DFT results

Formula & Symmetry & Case & Method & Remark & Result & experiment \\
\hline
MoV3O8 & Cm & - & HSE06 & - & largest atomic spin magnetic moment 1.187 μ_B & - \\
K4AgAuAs2 & C2/m & - & PET-MAD-S 1.6 (machine-learned potential) & - & heat of formation -0.6 eV/atom & - \\
HfZrSe4 & P2_1/m & - & r2SCAN & - & heat of formation -1.5 eV/atom & - \\
wurtzite InN & P63mc & (11-20) surface, 9.0 Å film & HSEsol & - & theoretical band-gap energy 1.1 eV & bulk InN (P63mc): band gap 0.7 eV (photoluminescence) \\
Pb2STe & R-3m & phosphorus replacing sulfur (PS), 1 in every 7 substituted & PET-OMat-S (machine-learned potential) & - & ΔE_sub 1.5 eV & - \\
Hf2Zr3NbN6 & P2/m & - & PBE & - & N(E) within ~0.4 eV of E_F 0.318 states/eV per atom & - \\
LiSbS2 & P2_1/m & - & PET-OMat-S (machine-learned potential) & - & cell volume per atom 22 Å3/atom & - \\
Hg2ZnTeS2 & Cm & neutral tellurium on the zinc site (TeZn), supercell size: 30 atoms & PBE & doubtful & net spin magnetization integrated over the cell 0.249 μ_B; largest atomic spin magnetic moment 0.052 μ_B & - \\
BaAg2HfO4 & C2/m & - & MACE-MPA-0 (machine-learned potential) & without LO-TO splitting & highest Γ-point phonon frequency 604 cm-1 & - \\
2H-tin disulfide & - & phosphorus replacing sulfur (PS), 25% P-doped, under -1.6% (0001) epitaxial strain & PBE+D3(BJ) & - & cell length a 3.609 Å; c 5.900 Å; average distance from the impurity site to the 3 nearest atoms 2.695 Å; relative change in volume per atom 0.189 % & - \\
In3As2Sb & P3m1 & Sn substituting for Sb, 1 in 4 & r²SCAN+rVV10 & doubtful: it includes the strain energy of another functional's geometry & ΔE_sub 0.8 eV & - \\
TaSnSe4 & P2/m & freestanding sheet, thickness of 2 layers & rVV10 & - & theoretical band-gap energy 0.0 eV & - \\
WTiO4 & I-4m2 & (100) facet, 7.9 Å thick film & PBE & - & work function Φ 3.9 eV & - \\
MnPtSb & F-43m & - & LDA & - & N(E) within ~0.2 eV of E_F 0.247 states/eV per atom; mean magnitude of the group velocity on the Fermi surface 8.084 10⁵ m/s; near-E_F spin polarization 95.53 %; largest atomic spin magnetic moment 3.767 μ_B & ordered moment 4.02 μB (for Mn, XMCD sum rules) \\
LaNiZnSi & Cmmm & (100) facet, 8.3 Å thick film & PBE & - & N(E) within ~0.2 eV of E_F 0.621 states/eV per atom & - \\
NaY2ScS4 & C2/m & (010) facet, 3.9 Å thick film & r2SCAN & - & work function Φ 2.4 eV & - \\